- zinc arsenide [P4_2/nmc]: GGA-PBEsol unit-cell parameter a 8.280 angstrom, lattice parameter c 11.634 angstrom; vs experimental value: a = 8.34, c = 11.78 Å (D5_9 type)
- ZrSi2 [Cmcm]: GGA-PBEsol unit-cell parameter a 3.674 angstrom, length of lattice vector b 14.568 angstrom, lattice parameter c 3.656 angstrom; vs experimental value: a = 3.72, b = 14.76, c = 3.67 Å (diffraction, on the paper's own axes)
- beta-silver iodide: optB88-vdW unit-cell parameter a 4.643 angstrom, lattice parameter c 7.637 angstrom; vs experimental value: a = 4.58, c = 7.494 Å (wurtzite, 298 K)
- orthorhombic yttrium fluoride [Pnma]: B3LYP unit-cell parameter a 6.207 angstrom, length of lattice vector b 6.907 angstrom, lattice parameter c 4.799 angstrom; vs experimental value: a = 6.353, b = 6.85, c = 4.393 Å (diffraction, on the paper's own axes)
- distorted inverse spinel lithium copper vanadate: revPBE+D3 unit-cell parameter a 5.664 angstrom, length of lattice vector b 5.757 angstrom, lattice parameter c 8.731 angstrom; vs experimental value: a = 5.648, b = 5.786, c = 8.694 Å (single crystal, 1.6 K, single-crystal neutron diffraction, on the paper's own axes)
- aluminum hydride [R-3c]: revTPSS unit-cell parameter a 4.345 angstrom, lattice parameter c 11.741 angstrom; vs experimental value: a = 4.449, c = 11.804 Å (α)
- NaAlGe [P4/nmm]: AM05 unit-cell parameter a 4.138 angstrom, lattice parameter c 7.404 angstrom; vs experimental value: a = 4.163, c = 7.415 Å (anti-PbFCl type, tetragonal, XRD)
- TiAu2 [I4/mmm]: optB86b-vdW unit-cell parameter a 3.435 angstrom, lattice parameter c 8.543 angstrom; vs experimental value: a = 3.419 Å
- Li2Pd3B [P4_332]: rev-vdW-DF2 unit-cell parameter a 6.783 angstrom; vs experimental value: a = 6.7 Å (polycrystal, electron diffraction)
- aluminum [Fm-3m]: DFT-LDA unit-cell parameter a 3.982 angstrom; vs experimental value: a = 4.05 Å
- La5Ge3 [P6_3/mcm]: PBE0 unit-cell parameter a 9.019 angstrom, lattice parameter c 6.985 angstrom; vs experimental value: a = 8.946, c = 6.893 Å (polycrystal, powder X-ray diffraction)
- zinc-blende AlAs [F-43m]: r2SCANh unit-cell parameter a 5.670 angstrom; vs experimental value: a = 5.66 Å (zincblende, 291 K)
- M-type hexaferrite PbFe12O19: DFT-LDA unit-cell parameter a 5.472 angstrom, lattice parameter c 21.881 angstrom; vs experimental value: a = 5.873, c = 23.007 Å (magnetoplumbite)
- CsTmZnTe3 [Cmcm]: optB86b-vdW unit-cell parameter a 4.354 angstrom, length of lattice vector b 16.678 angstrom, lattice parameter c 11.501 angstrom; vs experimental value: a = 4.347, b = 16.712, c = 11.516 Å (153 K, diffraction, on the paper's own axes)
- PrPt [Pnma]: BLYP unit-cell parameter a 7.633 angstrom, length of lattice vector b 4.693 angstrom, lattice parameter c 5.895 angstrom
- calcium hydroxide [P-3m1]: GGA-PBE unit-cell parameter a 3.623 angstrom, lattice parameter c 5.004 angstrom; vs experimental value: a = 3.58, c = 4.89 Å (portlandite)
- CsYHgSe3 [Cmcm]: B3LYP unit-cell parameter a 4.371 angstrom, length of lattice vector b 16.638 angstrom, lattice parameter c 11.340 angstrom; vs experimental value: a = 4.223, b = 15.839, c = 10.997 Å (153 K, diffraction, on the paper's own axes)
- MoPt2-type VPt2 [Immm]: revPBE unit-cell parameter a 2.754 angstrom, length of lattice vector b 3.837 angstrom, lattice parameter c 8.457 angstrom; vs experimental value: a = 2.724, b = 8.302 Å (X-ray powder diffraction, on the paper's own axes)
- rutile MgF2 [P42/mnm]: r²SCAN unit-cell parameter a 4.629 angstrom, lattice parameter c 3.053 angstrom; vs experimental value: a = 4.62, c = 3.05 Å (rutile)
- cubic GaV4Se8: DFT-LDA unit-cell parameter a 9.894 angstrom; vs experimental value: a = 10.141 Å (cubic lacunar spinel, powder, 300 K, x-ray diffraction)
- NaSb [P2_1/c]: r2SCAN+D3 unit-cell parameter a 6.694 angstrom, length of lattice vector b 6.275 angstrom, lattice parameter c 12.304 angstrom, lattice angle β 117.04 °; vs experimental value: a = 6.8, b = 6.34, c = 12.48 Å (experimental cell quoted from Crystal Structures 1, on the paper's own axes)
- thio-LISICON Li4GeS4: GGA-PBEsol unit-cell parameter a 14.029 angstrom, length of lattice vector b 7.704 angstrom, lattice parameter c 6.078 angstrom; vs experimental value: a = 14.034, b = 7.755, c = 6.15 Å (diffraction, on the paper's own axes)
- calciotantite (CaTa4O11): vdW-DF-cx unit-cell parameter a 6.212 angstrom, lattice parameter c 12.317 angstrom; vs experimental value: a = 6.23, c = 12.22 Å (calciotantite)
- InSb2Se4Br [C2/m]: GGA-PBEsol unit-cell parameter a 20.761 angstrom, length of lattice vector b 3.998 angstrom, lattice parameter c 11.887 angstrom, lattice angle β 119.09 °; vs experimental value: a = 20.772, b = 4.002, c = 11.939 Å (293 K, X-ray diffraction, on the paper's own axes)
- barium hexaboride [Pm-3m]: HSE06+D3 unit-cell parameter a 4.218 angstrom; vs experimental value: a = 4.28 Å (CaB6 type, X-ray diffraction)
- spinel CoCr2O4 [Fd-3m]: GGA-PBEsol unit-cell parameter a 8.216 angstrom; vs experimental value: a = 8.335 Å (cubic spinel, ceramic, powder diffraction)
- K3Nb2AsSe11 [Cc]: BLYP (remark: it relaxed far from the starting structure) unit-cell parameter a 15.815 angstrom, length of lattice vector b 14.005 angstrom, lattice parameter c 10.488 angstrom, lattice angle β 98.96 °
- niobium pentaiodide [P-1]: MS2 unit-cell parameter a 7.302 angstrom, length of lattice vector b 7.863 angstrom, lattice parameter c 10.558 angstrom, unit-cell parameter α 109.54 °, lattice angle β 91.32 °, lattice angle γ 115.88 °; vs experimental value: a = 7.591, b = 10.322, c = 6.977 Å (X-ray diffraction, on the paper's own axes)
- ytterbium(II) chloride [Pbca]: r2SCAN0 unit-cell parameter a 6.698 angstrom, length of lattice vector b 13.138 angstrom, lattice parameter c 6.944 angstrom; vs experimental value: a = 6.7, b = 13.18, c = 6.96 Å (diffraction, on the paper's own axes)
- chalcopyrite copper indium diselenide [I-42d]: r2SCAN+D4 unit-cell parameter a 5.779 angstrom, lattice parameter c 11.632 angstrom; vs experimental value: a = 5.78, c = 11.6 Å (chalcopyrite)
- stannite-type CZTSe: rVV10 unit-cell parameter a 5.800 angstrom, lattice parameter c 11.605 angstrom; vs experimental value: a = 5.681, c = 11.34 Å (stannite, 300 K)
- AgSbO3 [Fd-3m]: r2SCAN+D4 unit-cell parameter a 10.256 angstrom; vs experimental value: a = 10.27 Å (powder X-ray diffraction)